crystal & symmetry & system & method & remark & result & observed \\
\hline
Cd2Zn3S3Se2 & R3m & - & PBEsol & - & lattice constant a 3.994 Å; lattice constant c 49.33 Å; density 4.935 g/cm³; mean distance to the nearest neighbour 2.409 Å & - \\
Sn2GeSi & Pmm2 & -0.5% biaxial strain in the (001) plane & PET-OMat-S (machine-learned potential) & - & volume 28.7 Å³ per atom & - \\
Sr$_2$ZrRuO$_6$ & C2/m & -1.5% uniaxial strain parallel to [100] & PBEsol & - & density of states within about 0.2 eV of the Fermi level 0.258 states/eV per atom; spin polarisation near the Fermi level -94.75 %; largest spin moment on one atom 1.056 μB; energy relative to the unstrained cell 1.801 meV/atom; uniaxial stress, positive in tension -2.916 GPa & - \\
α-BeCl$_2$ & - & biaxial ε$_∥$ = +2.4%, (001) plane & r2SCAN & - & computed band gap 7.17 eV & - \\
Pt$_3$S$_2$Se$_4$ & C2/m & (001) biaxial strain, ε$_∥$ = -2.4%, ε$_⊥$ = 0 & PBE+D3(BJ) & - & energy relative to the unstrained cell 19.03 meV/atom; mean in-plane stress, positive in tension -7.000 GPa & - \\
Fe$_5$Co$_6$Pt$_2$Ni & P4mm & - & PBE & - & net magnetic moment 1.82 μB per atom & - \\
Co11Pd3 & P3m1 & -2.4% biaxial strain in the (0001) plane & MACE-MPA-0 (machine-learned potential) & - & energy relative to the unstrained cell 19.86 meV/atom; mean in-plane stress, positive in tension -11.66 GPa & - \\
ZrTiO4 & Cmmm & - & PET-MAD-S 1.6+D3(BJ) (machine-learned potential) & without LO-TO splitting & highest zone-center phonon frequency 801 cm⁻¹ & ZrTiO4 (alloy, Pbcn): highest zone-centre phonon = 799 cm⁻¹ (Raman spectroscopy) \\
ZnGaAlO4 & Imma & +2.4% biaxial strain in the (001) plane, other dimensions held & PBE+D3(BJ) & - & computed smallest direct gap 2.947 eV & - \\
AlYO$_3$ & P3m1 & - & SevenNet-0 (machine-learned potential) & - & lowest optical phonon at the zone centre (negative if imaginary) 124.8 cm⁻¹ & - \\
ScBi2SbTe6 & R3m & - & PET-MAD-S 1.6+D3(BJ) (machine-learned potential) & - & shear modulus (Hill average) 19.03 GPa; Young's modulus (Hill average) 47.39 GPa & - \\
MgAu$_2$SiS$_4$ & Pmn2$_1$ & - & PET-OMat-S (machine-learned potential) & - & volume 23.4 Å³ per atom & - \\
rock-salt SrO & Fm-3m & at 10 GPa & PBE+D3 & doubtful & computed smallest direct gap 3.272 eV & SrO (NaCl type, Fm-3m) at ambient pressure: smallest direct gap = 5.79 eV (single crystal, 2 K, direct gap at X point) \\
ordered MnSe$_{0.5}$Te$_{0.5}$ & R-3m & lattice parameters set to Mn$_2$STe values & PBEsol & - & mean distance to the nearest neighbour 2.560 Å; mean distance from the Se site to its 6 nearest neighbours 2.493 Å & - \\
AuCuO4 & Amm2 & at 4 GPa & PBE+D3(BJ) & - & lattice constant c 9.738 Å; density 8.399 g/cm³ & - \\
PbSn$_4$Te$_5$ & I4/mmm & biaxial ε$_∥$ = +3%, (100) plane & r2SCAN & doubtful: the gap is so narrow that the bands may be crossed or inverted & computed band gap 0.14 eV & - \\
C & Fd-3m & biaxial ε$_∥$ = -1%, (001) plane & LDA & - & volume 5.5 Å³ per atom & unstrained C (Fd-3m): volume = 5.67 Å³/atom (313 K, diffraction) \\
Mg$_3$Zn$_3$STe$_5$ & P3m1 & - & PET-OMat-S+D3(BJ) (machine-learned potential) & - & elastic constant C44 12.82 GPa; Poisson's ratio (Hill average) 0.342; longitudinal speed of sound in a polycrystal 3.845 km/s; transverse speed of sound in a polycrystal 1.886 km/s; elastic Debye temperature 206.0 K & - \\
Ge$_2$Y$_2$Te$_5$ & P-3m1 & - & rev-vdW-DF2 & doubtful & hole mass (harmonic mean over directions) 0.575 m_e & - \\
ordered Mg$_{0.2}$Zn$_{0.8}$O & Cm & biaxial ε$_∥$ = +1%, (100) plane & AM05 & - & hole mass (harmonic mean over directions) 0.581 m_e & - \\
WMo$_2$ & Fmmm & +1.2% [100]/[001] shear strain & revPBE & - & density of states within about 0.2 eV of the Fermi level 0.582 states/eV per atom; mean Fermi velocity 7.006 10⁵ m/s; energy relative to the unstrained cell 0.856 meV/atom; shear stress 1.404 GPa & - \\
YSc$_2$GaN$_4$ & I4/mmm & (100) biaxial strain, ε$_∥$ = -3%, ε$_⊥$ = 0 & SevenNet-l3i5 (machine-learned potential) & - & energy relative to the unstrained cell 36.33 meV/atom; mean in-plane stress, positive in tension -17.54 GPa & - \\
CuScHfTiO$_6$ & R3 & - & PBE & doubtful & hole mass (harmonic mean over directions) 3.545 m_e & - \\
Na4Fe3O6 & C2/m & - & PBE+U & - & formation energy -1.59 eV per atom & - \\